## Bi1 I2 O2 Y1 in P4mm, +1% (001) biaxial strain
r²SCAN+D3(BJ) results
volume: 24.4 Å³ per atom

## Ta5V in P4/mmm
HISS results
volume: 17.3 Å³ per atom

## Ta₄Mo intermetallic in I4/m
r2SCAN results
ρ_0λ along c: 4.815 10⁻¹⁶ Ω m²

## Al1 B2 P3 in P3m1
HSE06 results
volume: 14.3 Å³ per atom

## MoAgPt in I4mm, on the lattice of MoRhPt
PBEsol results
DOS within ~0.2 eV of E_F: 0.508 states/eV per atom
average electron speed at the Fermi level: 5.665 10⁵ m/s
Drude ħω_p (rms average over x, y and z): 5.804 eV
Drude plasma frequency for light polarized in the basal plane: 6.292 eV
direction-averaged resistivity scaling figure of merit (ρ_0λ): 9.363 10⁻¹⁶ Ω m²
ab-plane ρ × λ: 8.071 10⁻¹⁶ Ω m²

## strontium tantalum oxide (SrTaO₃) in Imma
r2SCAN results
formation energy per atom: -3.12 eV/atom

## V₂FePd₅ intermetallic in I4/mmm
WC results
theoretical bandgap energy: 0.00 eV

## LaPdSi in P-6m2
HISS+SOC results
volume: 22.4 Å³ per atom

## Pd₂AgSn intermetallic in P4/mmm, lattice fixed to that of Au₂AgSn
PBEsol+DMFT results
largest long-lived d-shell local moment in the paramagnetic state: 0.014 μ_B
largest instantaneous d-shell magnetic moment: 0.635 μ_B
quasiparticle mass renormalisation: 1.017

## manganese germanide (Mn₂Ge) in P6₃/mmc, +3% shear, axes [0001] and [112̄0]
r2SCAN results
remark: without LO-TO splitting
top zone-centre optical mode: 278 cm^-1

## Br4 Cl2 In1 Rb1 Sn1 in C2, -2.4% biaxial strain in (001), no Poisson relaxation
PBEsol results
lowest zone-center optical phonon frequency (negative if imaginary): -27.12 cm^-1
average ε_∞: 3.524
isotropically averaged refractive index n(λ → ∞): 1.877

## Fe₅Sn intermetallic in P3̄m1
HSE06 results
net magnetization: 2.37 μ_B/atom

## titanium tin sulfide (TiSnS₄) in P3̄m1, +2.25% biaxial strain in (0001), no Poisson relaxation
MACE-MPA-0+D3(BJ) (machine-learned potential) results
strain energy: 11.04 meV/atom
average in-plane normal stress (+ tensile, − compressive): 3.670 GPa

## B2 C2 Y1 in I4/mcm
LDA results
formation energy per atom: -0.51 eV/atom

## O1 Se3 Sr4 in R3̄m
optB86b-vdW results
remark: doubtful: it includes the strain energy of another functional's geometry
formation energy per atom: -2.24 eV/atom

## Rh₁₀SnPb intermetallic in C2/m
PET-OMAD-S (machine-learned potential) results
formation energy per atom: -0.05 eV/atom

## Zn4SSe2Te in I-42m
BEEF-vdW results
lowest zone-center optical phonon frequency (negative if imaginary): 69.98 cm^-1

## rubidium sodium osmium oxide (RbNaOsO₄) in I4̄
r2SCAN results
lowest zone-center optical phonon frequency (negative if imaginary): 87.92 cm^-1
average ε_∞: 2.459
isotropically averaged refractive index n(λ → ∞): 1.568

## iron sulfide (Fe₅S₄) in I4/m
PBEsol results
bulk modulus K: 156 GPa

## zirconium ruthenium silicide (ZrRuSi₂) in R3̄m
PBEsol+DMFT results
largest long-lived d-shell local moment in the paramagnetic state: 0.073 μ_B
largest instantaneous d-shell magnetic moment: 1.403 μ_B
quasiparticle mass renormalisation: 1.052

## strontium indium oxide (Sr₃InO) in Pm3̄m, lattice fixed to that of Ba₃InO
WC results
theoretical bandgap energy: 0.00 eV

## B19 TiAu in Pmma, -1% biaxial strain in the (100) plane
r2SCAN results
unit-cell parameter a: 4.638 Å
cell length b: 2.932 Å
unit cell dimension c: 4.892 Å
theoretical density: 12.22 g/cc
mean nearest-neighbour distance: 2.834 Å
shortest Ti–X distance (X in the first shell): 2.834 Å
expt.: TiAu (orthorhombic Pmma): a = 4.622, b = 2.914, c = 4.897 Å (5 K, neutron powder diffraction, on the paper's own axes)

## RuSeF in P3m1, on the lattice of RuSF
HSE06 results
net magnetization: 0.33 μ_B/atom

## As1 Ba2 P1 S6 in R3
MACE-MPA-0+D3(BJ) (machine-learned potential) results
remark: doubtful; without LO-TO splitting
top zone-centre optical mode: 577 cm^-1